[PET-OMAD-S (machine-learned potential)] SnTi3 [Pm-3n]: formation enthalpy = -0.34 eV/atom
[DFT (PBEsol)] half-Heusler SnPtTi [F-43m]: volume per atom = 19.5 Å3/atom; vs observed: volume = 19.48 Å³/atom (diffraction)
[HSE06 hybrid DFT] BaLa2SnO6 [R3]: calculated E_g^dir = 5.053 eV
[rMS-RPBEl] MnBi2O6 [P-31m] (remark: not the ground state): DOS near E_F (about ±0.4 eV) = 0.344 states/eV per atom, degree of spin polarisation around E_F = 1.52 %, maximum site-projected spin moment = 2.791 μB
[HSE06 hybrid DFT] AuPt [P4/nmm]: DOS near E_F (about ±0.2 eV) = 0.530 states/eV per atom, mean Fermi velocity ⟨v_F⟩ = 6.755 10⁵ m/s
[DFT (PBEsol)] Ba2ScTaO6 [Fm-3m], on the lattice of Ba2FeTaO6: lowest zone-center optical phonon frequency (negative if imaginary) = 74.80 cm-1
[PBE0] AuNa4IBrCl [P2/m], -0.8% uniaxial strain along [001]: calculated band gap = 3.53 eV
[HISS] CdSiN2 [I-4m2], on the lattice of CdCN2 (remark: doubtful): calculated E_g^dir = 1.608 eV
[DFT (PBEsol)] ZnNaCs2F6 [Fm-3m]: volume per atom = 16.4 Å3/atom
[DFT-LDA] titanium(IV) nitride (Ti3N4) [C2/m]: formation enthalpy = -1.75 eV/atom
[r2SCAN meta-GGA] CaGaAlS4 [Cmcm]: average electron effective mass = 0.49 m₀
[MACE-MPA-0 (machine-learned potential)] In2AuCa [Cmcm]: highest phonon frequency at q = 0 for the cell used in the calculation = 149.2 cm-1
[PET-OMAD-S (machine-learned potential)] AuGeAs2 [C2/m], at 20 GPa (remark: doubtful: it relaxed to a cell whose proportions differ from the given one's by over 8%): lowest zone-center optical phonon frequency (negative if imaginary) = 50.56 cm-1
[r2SCAN meta-GGA] Ga7P3As3Sb [R3m]: calculated band gap = 0.21 eV
[rev-vdW-DF2] niobium diarsenide (NbAs2) [C2/m]: volume per atom = 18.6 Å3/atom; vs observed: volume = 18.01 Å³/atom (295 K, diffraction)
[CHGNet 0.3.0 (machine-learned potential)] VNbO5 [P4/nmm]: isotropic shear modulus μ (Hill approximation) = 25.71 GPa, Young's modulus E in the Hill approximation = 67.93 GPa, elastic modulus C11 = 143.4 GPa, elastic modulus C12 = 44.18 GPa, elastic modulus C13 = 47.35 GPa, elastic modulus C33 = 59.89 GPa
[DFT-LDA] Ca2SbI [R-3m]: volume per atom = 31.7 Å3/atom
[r2SCAN meta-GGA] ordered Ga0.5Al0.5P [P3m1]: lowest zone-center optical phonon frequency (negative if imaginary) = 99.50 cm-1, average lattice thermal conductivity at 300 K = 57.21 W/(m·K), in-plane (⊥ c) lattice thermal conductivity at 300 K = 61.86 W/(m·K), lattice thermal conductivity in the c direction at 300 K = 47.93 W/(m·K), direction-averaged lattice contribution to the thermal conductivity at 300 K with every element isotopically pure = 58.57 W/(m·K)
[HSEsol] M'-LuTaO4 [P2/c]: calculated band gap = 5.58 eV
[SOGGA] Sc5C3N [P63mc]: volume per atom = 15.2 Å3/atom
[LAK] Sr2RbCsP2 [P4mm]: formation enthalpy = -0.86 eV/atom
[optB88-vdW] TiNbSe4 [P2/m], +2% biaxial strain in the (001) plane (remark: without LO-TO splitting): ω_max(Γ) = 284 cm-1
[MACE-MPA-0 (machine-learned potential)] Ga3MgBa [F222]: volume per atom = 24.4 Å3/atom
[r²SCAN+SOC] InZnAgCu [F-43m]: volume per atom = 16.1 Å3/atom
[DD-r²SCANH] GaPOS3 [P1], +2.4% uniaxial strain along [001]: calculated band gap = 4.99 eV
[r2SCAN meta-GGA] YBi3O4Se2 [Amm2], +0.5% biaxial strain in the (001) plane: distance from Se to its farthest first-shell neighbor = 3.891 Å, out-of-plane strain ε_⊥ for the (001) orientation = -0.373 %
[rev-vdW-DF2] Ba3Sb2 [P-3m1]: bulk modulus = 27 GPa
[DFT-LDA] AlGa4AgSe8 [P-42m]: formation enthalpy = -0.55 eV/atom
[r²SCAN+D3(BJ)] AlGaZn3S6 [R3m]: unit cell dimension a = 3.692 Å, c = 53.37 Å, mass density = 3.837 g/cm3, avg. NN distance r_NN = 2.297 Å
[SevenNet-0 (machine-learned potential)] Cu2HgSnSe2Te2 [Fmm2]: formation enthalpy = -0.23 eV/atom
[DD-RSH-CAM] PbCd3Te4 [Pmm2], on the lattice of Cd3HgTe4: calculated E_g^dir = 2.482 eV
[DFT (PBEsol)] aluminum antimonide (AlSb), -1% uniaxial strain along [110]: volume per atom = 29.0 Å3/atom; vs observed: unstrained AlSb (F-43m): volume = 28.86 Å³/atom (diffraction)